Calculated properties

We ran ωB97X on the thallium magnesium bismuth iodide TlMgBiI6 (P312, trigonal) and found that its calculated direct gap Eg,dir is 7.345 eV.
When TeO2 (C2/c, monoclinic) (+3% shear strain between [100] and [010]) is calculated with HSE06+D3 (remark: doubtful: the k-points may have missed a band edge, or a crossing of bands), the calculated direct gap Eg,dir is 4.777 eV. In experiments on unstrained TeO2 (alpha-TeO2 (paratellurite), P41212), the smallest direct gap is 3.79 eV (powder, diffuse reflectance spectroscopy).